DFT results

TaNbP4 [Cm]
functional: DFT-PBEsol
V/N: 15.6 Å^3/atom

Li2Pd2PtSN8 [C2/m]
functional: DFT (r2SCAN)
V/N: 10.6 Å^3/atom

LiScO2 [P41212]
functional: rigid-ion Morse (force field)
V/N: 13.5 Å^3/atom

GeSi2N4 [I-42d]
functional: MACE-MPA-0 (machine-learned potential)
V/N: 10.4 Å^3/atom

Sr2CaMgF8 [I4/mmm]
functional: SevenNet-0 (machine-learned potential)
V/N: 14.4 Å^3/atom

magnesium arsenide [C2/m]
functional: DFT-PBE
V/N: 21.6 Å^3/atom
expt.: Mg3As2 (Pn-3m): volume 22.70 Å³/atom (diffraction)

Sn3Ge3P8 [P-6]
functional: DFT (r2SCAN)
V/N: 26.4 Å^3/atom

Ge5Si [P3m1]
functional: PET-OMat-S (machine-learned potential)
V/N: 23.2 Å^3/atom

BaCaF2Cl2 [Imma]
functional: WC
V/N: 20.2 Å^3/atom

CdI2-type hafnium diselenide
functional: r2SCAN+rVV10
V/N: 25.2 Å^3/atom

rock-salt SrSe [Fm-3m]
functional: r2SCAN+D3(BJ)
V/N: 30.4 Å^3/atom
expt.: volume 30.23 Å³/atom (diffraction)

Na2SbPN4 [I-4]
functional: PET-MAD-S 1.6 (machine-learned potential)
V/N: 13.0 Å^3/atom